Calculated properties

* hexagonal titanium niobium aluminum carbide (TiNbAlC) (P$\bar{6}$m2, No. 187): r²SCAN (remark: doubtful: it includes the strain energy of another functional's geometry) E$_f$ -0.75 eV per atom
* orthorhombic distrontium silicide (Pnma, No. 62): PET-MAD-S 1.6 (machine-learned potential) cell volume per atom 33.4 Å³/atom [measured: volume 33.35 Å³/atom (diffraction)]
* orthorhombic tin monoxide (SnO) (Pmn2$_1$, No. 31), two-dimensional crystal, 4 layers: PBEsol+D3 cleavage energy E$_{cl}$ 0.56 J m-2
* CuPt-ordered GaAs$_{0.5}$Sb$_{0.5}$ (11$\bar{2}$0) (R3m, No. 160), 8.3 Å film: PBEsol surface formation energy 0.56 J m-2
* chalcopyrite CuGaTe2 (I-42d), (110) surface, 8.6 Å film: PBEsol ionization potential 4.82 eV
* orthorhombic indium gallium aluminum antimonide (InGaAlSb$_3$) (Imm2, No. 44), (010) surface, 4.4 Å film: PBEsol surface formation energy 0.45 J m-2
* cubic niobium monoxide (NbO) (Pm$\bar{3}$m, No. 221), neutral V$_{\mathrm{O}}$ defect, 24-atom cell, O-rich: r²SCAN E$_f$ 6.32 eV
* orthorhombic magnesium chromate (MgCrO$_4$) (Cmcm, No. 63): PBEsol cell volume per atom 12.1 Å³/atom [measured: volume 11.78 Å³/atom (diffraction)]